First-principles data

orthorhombic HfSi2O6 [C222], +1% uniaxial strain parallel to [010] / HSE06@PBE / calculated Eg^dir 6.865 eV
ordered W0.5Mo0.5S2, two-dimensional (2D) nanosheet / r²SCAN / IP 6.0 eV
orthorhombic TaVN2 [Imm2] / PBE / enthalpy of formation -1.1 eV per atom
tetragonal HfSi5N8 [I-4] / PBEsol / mean atomic volume 10 Å³/atom
trigonal CaZnO2 [P3m1] / r²SCAN / direction-averaged optical dielectric constant 3.757 / long-wavelength refractive index n∞ averaged over polarisation directions 1.938
orthorhombic SiSe2 [Ibam], +3% biaxial strain in the (100) plane / LDA (remark: doubtful: it relaxed to a cell whose proportions differ from the given one's by over 8%) / directional harmonic mean hole mass ⟨1/mh*⟩⁻¹ 1.012 mₑ / E_strained − E_unstrained 10.09 meV/atom / average in-plane stress (tensile positive) 2.026 GPa
tetragonal KScAg4O4 [I-4m2] / r²SCAN / mean atomic volume 15 Å³/atom
Hf3S3Te2Se [P31m], +1% uniaxial strain along [11-20] / PBE+D3(BJ) / E_strained − E_unstrained 0.631 meV/atom / uniaxial stress (tension positive) 0.961 GPa
monoclinic ZrMoSi4 [P2], ε_biax = +1.6% in the (010) plane / LDA / mean density of states in a window of roughly ±0.4 eV centred on EF 0.287 states/eV per atom
rhombohedral Na2TaNbO6 [R3] / PBE0@PBE (remark: doubtful: the k-points may have missed a band edge, or a crossing of bands) / calculated E_gap 7.0 eV
tetragonal YSc2InN4 [I-4m2], ε_biax = -0.75% in the (001) plane / r²SCAN / lowest zone-center optical phonon frequency (negative if imaginary) 146.0 cm⁻¹
tetragonal InAuSb2 [P-4m2] / r²SCAN (remark: without LO-TO splitting) / highest Γ-point phonon frequency 163 cm⁻¹
hcp zinc, [0001] axis strained by +2%, remaining dimensions unchanged / TPSS (remark: doubtful) / average electron speed at the Fermi level 14.57 10⁵ m/s
Mn2PBr [Cm] / r²SCAN / mean density of states in a window of roughly ±0.4 eV centred on EF 0.201 states/eV per atom / largest atomic spin magnetic moment 3.972 μ_B
cubic K2LuCuI6 [Fm-3m] / vdW-DF2 (remark: doubtful: it includes the strain energy of another functional's geometry) / enthalpy of formation -1.6 eV per atom
δ-niobium nitride / rVV10 / mean atomic volume 11 Å³/atom; vs experiment: volume 10.57 Å³/atom (diffraction)
hexagonal CoMnP [P-62m], +1.5% uniaxial strain parallel to [1-100] / PBE / mean density of states in a window of roughly ±0.2 eV centred on EF 0.469 states/eV per atom / spin polarisation near the Fermi level -46.62 % / largest atomic spin magnetic moment 2.973 μ_B
cubic Ba3SnS4 [Pm-3m] / MACE-MPA-0 (machine-learned potential) / enthalpy of formation -1.6 eV per atom
AsSbSeTe2, two-dimensional (2D) nanosheet / PBEsol (remark: without LO-TO splitting) / highest Γ-point phonon frequency 202 cm⁻¹
Ba2PbSnO6 [P4/mmm] / r²SCAN / a-axis lattice constant 5.963 angstrom / unit-cell edge length c 4.215 angstrom / density 7.718 g cm⁻³ / average nearest-neighbor distance 2.256 angstrom / minimum first-shell distance around Sn 2.055 angstrom / maximum distance from Sn to its first-shell neighbors 2.107 angstrom
orthorhombic ordered InCl0.5Br0.5 [Amm2] / PBE / calculated E_gap 1.3 eV
TiTa [Cmmm], +3% biaxial strain in the (001) plane / PBE / mean density of states in a window of roughly ±0.2 eV centred on EF 1.816 states/eV per atom / average electron speed at the Fermi level 3.440 10⁵ m/s / E_strained − E_unstrained 17.63 meV/atom / average in-plane stress (tensile positive) 4.953 GPa
rhombohedral Li3Ni3AgO8 [R-3m], ε_biax = +1% in the (0001) plane / PBEsol / mean atomic volume 9 Å³/atom
hexagonal niobium monocarbide [P6_3/mmc] / CHGNet 0.3.0 (machine-learned potential) / mean atomic volume 11 Å³/atom; vs experiment: NbC (Fm-3m): volume 11.16 Å³/atom (diffraction)